Simulation summary

c-hafnium oxide; r²SCAN; mh* (harmonic average over directions): 0.710 m_e
Zr5Mn5Si6 (P31m); MACE-MPA-0 (machine-learned potential); second-order elastic constant C44: 59.67 GPa
orthorhombic VNbO4 (Cmmm, #65), +1% biaxial strain in the (010) plane; GGA-PBEsol; distance from V to its farthest first-shell neighbor: 1.981 Å; εzz (z normal to the (010) plane): -0.476 %
monoclinic ordered Ge0.5Si0.5O2 (Cm, #8), -2% biaxial strain in the (100) plane; GGA-PBEsol; calculated smallest valence-to-conduction band gap at the same k-point: 4.305 eV
α-cristobalite SiO2 (P41212); WC; atomic volume: 13.4 Å3/atom; vs experiment: volume 14.27 Å³/atom (diffraction)
CdMgTe2 (P3m1); LDA; calculated smallest valence-to-conduction band gap at the same k-point: 1.298 eV
trigonal ordered PtS1.4Se0.6 (P3m1, #156), -1.6% uniaxial strain along [1-100]; rev-vdW-DF2; lattice parameter a: 3.597 Å; c-axis length: 25.13 Å; mass density: 8.387 g/cc; mean nearest-neighbor separation: 2.430 Å; shortest S–neighbor distance in the first coordination shell: 2.403 Å; distance from S to its farthest first-shell neighbor: 2.424 Å
tetragonal TiCoCuAl (P4mm, #99), +1% uniaxial strain along [100], other dimensions held; GGA-PBEsol; D(E) averaged from about 0.2 eV below to about 0.2 eV above EF: 0.715 states/eV per atom; Fermi-surface average of vF: 2.991 10⁵ m/s; strain energy Es: 0.929 meV per atom; uniaxial stress σ (positive in tension): 2.313 GPa
fcc copper, -1.5% biaxial strain in the (110) plane; GGA-PBE; D(E) averaged from about 0.2 eV below to about 0.2 eV above EF: 0.301 states/eV per atom; Fermi-surface average of vF: 10.95 10⁵ m/s; average in-plane normal stress (+ tensile, − compressive): -3.148 GPa
tetragonal ordered K0.5Na1.5Ga3 (I4mm, #107), +1.5% biaxial strain in the (001) plane; LDA; average in-plane normal stress (+ tensile, − compressive): 1.461 GPa
monoclinic ordered Mg0.5Zn0.5O (Cm, #8); SevenNet-l3i5 (machine-learned potential); atomic volume: 12.3 Å3/atom
orthorhombic Rb2Se3 (Cmc21, #36); vdW-DF-C09; calculated smallest valence-to-conduction band gap at the same k-point: 0.704 eV
rhombohedral PdCo3 (R-3m, #166); WC; D(E) averaged from about 0.2 eV below to about 0.2 eV above EF: 1.104 states/eV per atom; Fermi-surface average of vF: 2.951 10⁵ m/s; degree of spin polarisation around EF: -71.38 %; maximum local spin moment: 1.753 μ_B
tetragonal K2Na2OI2 (I4/mmm, #139), +2.4% biaxial strain in the (001) plane; GGA-PBEsol; average in-plane normal stress (+ tensile, − compressive): 0.650 GPa
hexagonal Mn6IrNi (P-6m2, #187); MACE-MPA-0 (machine-learned potential); second-order elastic constant C44: 70.74 GPa; Poisson's ratio (Voigt–Reuss–Hill average): 0.226; longitudinal sound velocity vl (polycrystalline): 5.249 km/s; transverse sound velocity vt of the polycrystalline aggregate: 3.123 km/s; Debye temperature ΘD from the average sound velocity: 455.4 K
monoclinic PdNi3Ge4 (Pm, #6); GGA-PBEsol; atomic volume: 13.8 Å3/atom
hexagonal Mg4PCl5 (P-62m, #189); WC; atomic volume: 24.3 Å3/atom
tetragonal PtCd2Zn (P4/mmm, #123), -2% uniaxial strain along [001]; SevenNet-l3i5 (machine-learned potential); strain energy Es: 2.053 meV per atom; uniaxial stress σ (positive in tension): -1.922 GPa
tetragonal scandium tantalate (ScTaO4) (P-4m2, #115); PW91; calculated VBM–CBM gap: 2.63 eV
AuAg9InGe (Pm); MACE-MPA-0 (machine-learned potential); atomic volume: 18.3 Å3/atom
tetragonal SnBiSbTe4 (I-4m2, #119); r²SCAN; formation enthalpy: -0.10 eV per atom
orthorhombic ordered Sn0.1Ge0.9 (Imm2, #44), +2.25% uniaxial strain along [100], other dimensions held; GFN1-xTB (tight binding); strain energy Es: 4.240 meV per atom; uniaxial stress σ (positive in tension): 2.278 GPa
cubic Cu3Sn (Pm-3m, #221), on the lattice of Pt3Sn; PBEsol+SOC; D(E) averaged from about 0.2 eV below to about 0.2 eV above EF: 0.324 states/eV per atom; Fermi-surface average of vF: 10.18 10⁵ m/s
rhombohedral PbCdSeTe (R3m, #160), at 2 GPa; GGA-PBE; atomic volume: 28.1 Å3/atom